Calculated properties

With GGA-PBEsol, we obtain for a (11-20)-oriented surface of YAlO3 in R-3c, #167 (5.3 Å thick film) an ionization potential of 6.39 eV.
With GGA-PBEsol, we obtain for a Cu_i^× center in ordered Sn0.5Ge0.5 in P3m1, #156 (cell size N_atoms = 24) a density of states within about 0.4 eV of the Fermi level of 0.145 states/eV per atom.
Calculations on a V_Mg^× center (8-fold site) in ordered Mg0.625Hg0.375 in P63/mcm, #193 (32-atom cell, Hg-rich growth conditions) with SevenNet-0 (machine-learned potential) yield a defect formation energy of 0.21 eV.
With GGA-PBEsol, we obtain for a V_Pt^× center in PtBi2 in I4/mmm, #139 (cell size N_atoms = 27) a density of states within about 0.4 eV of the Fermi level of 0.413 states/eV per atom.
With r²SCAN+D3(BJ)-ATM, we obtain for ScSbTe3 in P2/m a mean electron mass of 0.36 electron masses.
When ScPO4 (I41/amd) is measured, the optical gap is 7.5 eV (powder, exciton peak in VUV luminescence excitation spectrum). With HSEsol, we obtain for xenotime-type ScPO4 a calculated band gap of 6.57 eV.
Calculations on an O_i^× center in K2NiF4-type Sr2MnO4 (cell size N_atoms = 28) with GGA-PBEsol yield a largest shift of a host atom of 0.312 Å.
Measurements on PbGeS3 (P21/c) find a density of 5.05 g/cm³ (monoclinic). With rev-vdW-DF2, we obtain for PbGeS3 in P21/c, #14 a lattice constant a of 7.235 Å, a lattice constant b of 10.35 Å, a lattice constant c of 6.890 Å, a density of 5.019 g/cm³, a mean distance to the nearest neighbour of 2.338 Å and a β of the conventional cell of 105.2 °.
Calculations on a Si_Ge^× center (site 5 of 9) in ordered Ge0.9Si0.1 in Cm, #8 (30-atom cell, Si-rich growth conditions) with PET-MAD-S 1.6 (machine-learned potential) yield a defect formation energy of 0.01 eV.
With PET-OMat-S (machine-learned potential), we obtain for Ag2CuNiAu4Sn4 in C2/m, #12 a transverse speed of sound in a polycrystal of 1.269 km/s and an elastic Debye temperature of 157.8 K.
With LDA, we obtain for Cu2AlInSn2O8 in C2/m a density of states within about 0.4 eV of the Fermi level of 0.234 states/eV per atom, a largest spin moment on one atom of 0.000 μB and an energy of mixing from CuInSnO4 and CuAlSnO4 in the Imma structure of 7.466 meV/atom.
With GGA-PBE, we obtain for a (11-20)-oriented surface of Ti2NCl in P-6m2, #187 (4.5 Å thick film) a mean distance to the nearest neighbour of 2.129 Å, a distance between the film's outermost nuclei of 5.788 Å and a shortest distance between two atoms of 2.000 Å.
In experiments on undoped AlP (F-43m), the band gap is 2.45 eV (300 K, indirect). Calculations on a V_P^× center in AlP in Imm2, #44 (32-atom simulation cell, -1% equibiaxial strain parallel to (110)) with GGA-PBEsol yield a calculated widest gap near the Fermi level of 1.082 eV and a calculated gap between filled and empty levels of 0.000 eV.
Calculations on Cd8Te6SeS in F-43m with PET-OMAD-S (machine-learned potential) yield a bulk modulus of 43 GPa.
With GGA-PBE, we obtain for a film, in (110) orientation, of GaP (~12 Å thick) a calculated band gap of 1.20 eV.
Calculations on In6PNAs2Sb2 in P1, #1 with MACE-MPA-0 (machine-learned potential) yield a longitudinal speed of sound in a polycrystal of 3.873 km/s, a transverse speed of sound in a polycrystal of 1.976 km/s and an elastic Debye temperature of 217.1 K.